Calculated properties

compound  space group  case  method  remark  result  measured
MgBa$_{4}$Si$_{2}$N$_{6}$  No. 70  -  HSE  -  HSE06 conduction-band complexity factor 2.5; m$_{e}$* (HSE06, lightest direction) 0.56 mₑ; largest principal electron effective mass (HSE06) 1.87 mₑ; min[E$_{CB2}$(k) − E$_{CB1}$(k)] for k near the CBM (HSE06) 0.35 eV; assured N$_{v}$*K* for electrons (HSE06) 2.5; assured electron density-of-states effective mass (HSE06) 1.54 mₑ  -
Mn$_{3}$V$_{2}$Ti$_{3}$  No. 71  -  r²SCAN  -  formation enthalpy -0.10 eV per atom  -
Ba2Ir2O7  Imm2  -  r²SCAN  -  formation enthalpy -1.55 eV per atom  -
SnGeO$_{4}$  No. 113  -  r²SCAN  -  bulk modulus K 224 GPa  -
Ni$_{2}$GdP$_{2}$  No. 139  -  r²SCAN  -  elongation of the Wulff shape 1; equilibrium crystal shape (ECS) flatness 1.43; proportion of the equilibrium particle surface occupied by the dominant facet type 66 %; Wulff-averaged surface energy 1.17 J m-2; formation energy ΔE$_{f}$ for a 5 nm crystallite -0.931 eV per atom; particle sphericity from the Wulff construction 0.90  -
Zr$_{2}$GeN  No. 194  interstitial Mn  r²SCAN  with the framework broken  Mn binding energy (one added atom) -0.81 eV  -
ReNbSi  No. 62  spin-restricted  r²SCAN  -  formation enthalpy -0.47 eV per atom  -
CdMgTe$_{2}$  No. 115  (100) surface plane  r²SCAN  on (100), C next to Mg, H to Te  DFT-r2SCAN reaction barrier for CH$_{4}$ dissociation starting from the free molecule and clean surface 1.686 eV; r2SCAN E$_{act}$ for CH$_{4}$_ads dissociation 1.92 eV; transition-state (TS) energy for CH$_{4}$ splitting at the r2SCAN level 1.69 eV; r²SCAN co-adsorption energy of adjacent CH$_{4}$ fragments 1.42 eV  -
LaCrO3  No. 62  -  r²SCAN  -  volume per atom 11.7 Å³/atom  volume 11.71 Å³/atom (diffraction)
hexagonal GeSb$_{2}$Te$_{4}$  -  -  HSE  -  calculated E$_{g}$ 0.57 eV  -
GaCrSe3  Pnma  -  r²SCAN  -  modulus of rigidity 21 GPa; Young's modulus E 53 GPa  -
CrTa3S6  P6322  (0001) surface  r²SCAN  on (0001), N next to Cr, H to S  r2SCAN E$_{act}$ for NH$_{3}$_ads dissociation 1.46 eV; DFT-r2SCAN reaction barrier for NH$_{3}$ dissociation starting from the free molecule and clean surface 0.04 eV; r²SCAN co-adsorption energy of adjacent NH$_{3}$ fragments -0.11 eV; transition-state (TS) energy for NH$_{3}$ splitting at the r2SCAN level 0.042 eV  -
Hf2NbGe2  P4/mbm  -  r²SCAN  -  magnetic moment per atom 0.00 μB per atom  -
Co$_{3}$B  No. 62  (111) surface plane  r²SCAN  -  WF 4.53 eV  -
eta6-Sn$_{4}$Cu$_{5}$  -  -  r2SCAN+rVV10  -  bulk modulus K 100 GPa  -
Y2ThCo  Pnma  (010) surface  r²SCAN  -  WF 2.84 eV  -
ZrAlLiO$_{4}$  No. 74  (110) surface plane  r²SCAN  may be polar  surface energy 1.22 J m-2  -
Zr$_{5}$C$_{4}$  No. 166  Au as a dilute alloying solute  r²SCAN  -  solution energy of Au 1.30 eV; enthalpy of solution of Au at saturation 2.53 eV; misfit volume of Au 14.0 Å^3  -
Zn$_{3}$Rb$_{2}$F$_{8}$  No. 166  (11$\bar{2}$3) surface plane  r2SCAN+rVV10  -  surface energy 0.47 J m-2  -
Ge$_{2}$AsTe$_{4}$  No. 12  -  r2SCAN+rVV10  -  formation enthalpy 0.04 eV per atom  -
ReLi$_{2}$Br$_{6}$  No. 162  -  r2SCAN+rVV10  -  mass density 4.90 g/cc; E$_{hull}$ (compound itself excluded from the hull) -33 meV atom⁻¹; cohesive energy (E$_{coh}$) 3.26 eV per atom  -
Ta$_{7}$CrZn$_{8}$O$_{28}$  No. 1  -  r²SCAN  -  volume per atom 12.3 Å³/atom  -
In$_{2}$TeO$_{6}$  No. 150  -  r2SCAN, quasi-harmonic to first order  -  r²SCAN orientation-averaged coefficient of linear thermal expansion at 300 K 4.9 ppm/K; r2SCAN average linear TEC in the range 300–1000 K 6.3 ppm/K; average Grüneisen parameter at 300 K (r2SCAN) 0.95; thermal pressure coefficient αK_T at 300 K calculated with r²SCAN 2.38 MPa/K  -
Sr$_{8}$Sb$_{5}$I  No. 82  neutral vacancy on the Sr sublattice  r2SCAN+rVV10  -  change in net spin moment caused by a single vacancy 0.79 μ_B  -